Simulation summary

* orthorhombic Ti$_2$Pt$_3$Ni$_3$ (#47), [010] axis strained uniaxially by -0.5%: r2SCAN volume 13 Å³/atom
* CuNbO3 (C2/m): r2SCAN volume 14 Å³/atom [experiment: volume 13.54 Å³/atom (diffraction)]